First-principles data

AlB2-type B2Zr in P6/mmm | r2SCAN | cell length a: 3.168 Å | unit-cell parameter c: 3.553 Å [experiment: a = 3.167, c = 3.531 Å (AlB2-type hexagonal (C32), ceramic, X-ray diffraction)]
ordered MnS0.5Se0.5 in R-3m, Sb(Se), 1 in 7 | PBEsol | cell length a: 3.636 Å | unit-cell parameter c: 17.85 Å | avg. dopant–NN distance (6 neighbors): 2.769 Å | atomic volume change ΔΩ/Ω0: -0.547 %